Simulation summary

Crystal	Space group	System	Functional	Volume per atom [Å3/atom]	experiment
orthorhombic IrPtGe₂	Pmc2₁, orthorhombic	-2.4% biaxial strain in the (010) plane	MACE-MPA-0 (machine-learned potential)	16.0	-
cubic ZrIr	Pm-3m, cubic	-	LAK	18.5	volume 18.26 Å³/atom (diffraction)
Sr2MgReS6	Fm-3m	started as I4/mmm	PBE	22.3	-
monoclinic silicon carbide	Cm, monoclinic	-	PBE	11.0	SiC (24-layer polytype, R3m): volume 10.37 Å³/atom (diffraction)
cubic CoFe	Pm-3m, cubic	+1% uniaxial strain along [111]	PBEsol	11.0	unstrained CoFe (Pm-3m): volume 11.66 Å³/atom (diffraction)
HTaO3	R-3c	at 4 GPa	PET-OMat-S (machine-learned potential)	9.0	-
trigonal MgCd₃Te₄	P3m1, trigonal	-	MACE-MPA-0 (machine-learned potential)	36.3	-
monoclinic Sc₇InN₈	C2/m, monoclinic	-	r2SCAN+D3(BJ)-ATM	11.5	-